When ZrPtIn (P-62m) is calculated with GGA-PBEsol, the cell volume per atom is 19.1 A^3/atom.
We ran MGGAC on YRu₃AlAs (P6̄m2) (remark: doubtful) and found that its electronic density of states near the Fermi level (within about 0.2 eV) is 0.806 states/eV per atom.
When Fe₇Ir₃PdNi₃ (P4mm) is calculated with PET-OMat-S (machine-learned potential), the elastic stiffness constant C44 is 138.2 GPa, the Poisson's ratio (Voigt–Reuss–Hill average) is 0.260, the vL (polycrystal) is 5.252 km s⁻¹, the S-wave velocity of the polycrystalline material is 2.993 km s⁻¹ and the Debye temperature from elastic constants is 429.3 K.
When Ca₃Mn₂CoRu₃Sb₆ (F222) is calculated with GGA-PBEsol (remark: doubtful), the total magnetic moment per atom is 0.32 μB per atom.
We ran r²SCAN on Pt₃Pb₃Se₅Te (P3m1) and found that its electronic density of states near the Fermi level (within about 0.4 eV) is 0.443 states/eV per atom.
We ran HSE06+D3 on C₇BrF₄N (Pna2₁) (P = 4 GPa) and found that its cell volume per atom is 11.9 A^3/atom. In experiments on C7BrF4N (Pna21) at ambient pressure, the volume is 14.34 Å³/atom (180 K, diffraction).
We ran EAM (force field) on Fe₃Pt (P2/m) and found that its VRH shear modulus G is 94.36 GPa, its VRH Young's modulus is 250.7 GPa, its Poisson's ratio (Voigt–Reuss–Hill average) is 0.328, its vL (polycrystal) is 5.330 km s⁻¹, its S-wave velocity of the polycrystalline material is 2.695 km s⁻¹ and its Debye temperature from elastic constants is 397.5 K.
We ran r²SCAN on CdB₂O₄ (I4/m) (-1.2% uniaxial strain parallel to [001]) and found that its directional harmonic mean hole mass ⟨1/mh*⟩⁻¹ is 1.492 m_e, its ΔE vs. the undeformed cell is 2.145 meV per atom and its σ (uniaxial, tension positive) is -4.970 GPa.
We ran r²SCAN on C₈H₆Te₂ (P2₁/c) (P = 1 GPa) and found that its directional harmonic mean hole mass ⟨1/mh*⟩⁻¹ is 1.013 m_e.
When PbTe (Cmcm) is calculated with GGA-PBEsol, the cell volume per atom is 34.0 A^3/atom. Experiment gives PbTe (Fm-3m) a volume of 29.18 Å³/atom (diffraction).
We ran MACE-MPA-0 (machine-learned potential) on Hf₄InC₃ (P6₃/mmc) and found that its VRH shear modulus G is 121.7 GPa, its VRH Young's modulus is 299.4 GPa, its elastic stiffness constant C11 is 382.0 GPa, its elastic stiffness constant C12 is 110.8 GPa, its elastic stiffness constant C13 is 90.40 GPa and its elastic stiffness constant C33 is 326.1 GPa.
When AgAlSe2 (Ibam) is calculated with r²SCAN, the conduction-band effective mass is 0.23 m_e.
We ran r²SCAN on La₃Co₇Pd₂ (R3̄m) (in the La₃Ir₇Pd₂ lattice) and found that its electronic density of states near the Fermi level (within about 0.4 eV) is 0.977 states/eV per atom, its electron spin polarization in an energy window around EF is -52.80 % and its largest single-site spin moment (m_max) is 1.804 μB.
We ran GGA-PBEsol on Y₅ScNi₂Zn₄ (C2/m) (+1% biaxial strain parallel to (001)) and found that its cell volume per atom is 20.3 A^3/atom.
We ran HSE on Sc₃Pb₇ (Cmmm) and found that its calculated energy band gap is 0.00 eV.
When CO2 (P21/c) is calculated with CHGNet 0.3.0+D3(BJ) (machine-learned potential), the cell volume per atom is 8.7 A^3/atom. In experiments on CO2 (Pa-3), the volume is 14.82 Å³/atom (150 K, diffraction).
When PtF₄ (I4₁md) (+0.75% uniaxial strain parallel to [110]) is calculated with BLYP (remark: doubtful: the cells may differ in a second way, such as a distortion that only some of them made, so their differences needn't come from the stated change), the conduction-band effective mass is 4.47 m_e.
We ran r2SCAN+SOC on C₁₂H₁₁Cl₃CoN₆ (P1̄) and found that its largest single-site spin moment (m_max) is 2.564 μB and its largest single-atom μ_orb (magnitude) is 0.088 μB.
We ran HSE on RbTmO2 (R-3m) and found that its calculated energy band gap is 0.00 eV.
We ran GGA-PBEsol on Li₅MnPt₆ (Immm) ((001)-layered antiferromagnetic order) and found that its total magnetic moment per atom is 0.00 μB per atom.
We ran r²SCAN on TaMo₂CN₂ (P3m1) and found that its cell volume per atom is 10.5 A^3/atom.
We ran GGA-PBEsol on TiAl3 (Fm-3m) and found that its cell volume per atom is 15.9 A^3/atom.
We ran DD-RSH-CAM on ZnZrF6 (P-31c) and found that its calculated minimum direct band gap is 12.81 eV.
When B1 ZnO is calculated with rev-vdW-DF2, the VRH shear modulus G is 66.44 GPa, the VRH Young's modulus is 176.8 GPa and the Poisson's ratio (Voigt–Reuss–Hill average) is 0.331. In the lab, ZnO (hexagonal, P63mc) shows a Young's modulus of 122 GPa (293 K, polycrystal average from single-crystal data). In the lab, ZnO (wurtzite, P63mc) shows a shear modulus of 45 GPa and a Poisson's ratio of 0.357 (single crystal, 293 K, Hill average from single-crystal constants, ultrasonic pulse).
We ran HSE on ordered In₀.₅Ga₀.₅Se (Fd3̄m) and found that its calculated energy band gap is 0.00 eV.
We ran DFT-LDA on CaSn₂Te₃ (P3̄m1) (-2% biaxial strain parallel to (0001)) (remark: doubtful) and found that its conduction-band effective mass is 0.15 m_e.
When VCrN (P-31m) is calculated with DFT-LDA (remark: doubtful: it includes the strain energy of another functional's geometry), the E_form is -1.01 eV/atom.
We ran GGA-PBEsol on Sr2BiSbO6 (C2/m) and found that its Debye temperature from elastic constants is 358.1 K.
When lakargiite (CaZrO₃) is calculated with r²SCAN, the cell volume per atom is 13.0 A^3/atom. Measurements on it find a volume of 12.87 Å³/atom (diffraction).
When HgAlBSnO₆ (R3) is calculated with PET-OMat-S (machine-learned potential), the cell volume per atom is 12.4 A^3/atom.
We ran SevenNet-0 (machine-learned potential) on Pb₂NaCuS₂F₂ (P4̄m2) and found that its E_form is -1.15 eV/atom.
We ran MS-B86bl on MnCo₄Ga₃ (Pmmm) (remark: doubtful: it includes the strain energy of another functional's geometry) and found that its E_form is -0.32 eV/atom.